Simulation summary

[WC] InGaN2 (P3m1), at 9 GPa: calculated band gap Eg = 0.40 eV; vs expt.: In0.5Ga0.5N (alloy, wurtzite, P63mc): band gap 1.75 eV (film, 295 K, optical absorption)
[LDA] TiReS2Te2 (No. 187): calculated band gap Eg = 0.00 eV
[PBE] Ge2Sb2SeTe4 (Cm): calculated band gap Eg = 0.24 eV; vs expt.: Ge2Sb2SeTe4 (alloy, R-3m): band gap 0.59 eV (film, FTIR reflectance and ellipsometry)
[PBE+D3] B2NP (No. 35), under 3 GPa: calculated band gap Eg = 0.00 eV
[r2SCAN] BiSbSe4 (No. 63): calculated band gap Eg = 0.52 eV
[HSE06] beta-GaSe: calculated band gap Eg = 1.71 eV; vs expt.: band gap 2.0 eV
[HSE06] SiGe5N8 (No. 6): calculated band gap Eg = 3.66 eV
[r2SCAN] yttrium scandium indium nitride YSc4InN6 (No. 12): calculated band gap Eg = 1.19 eV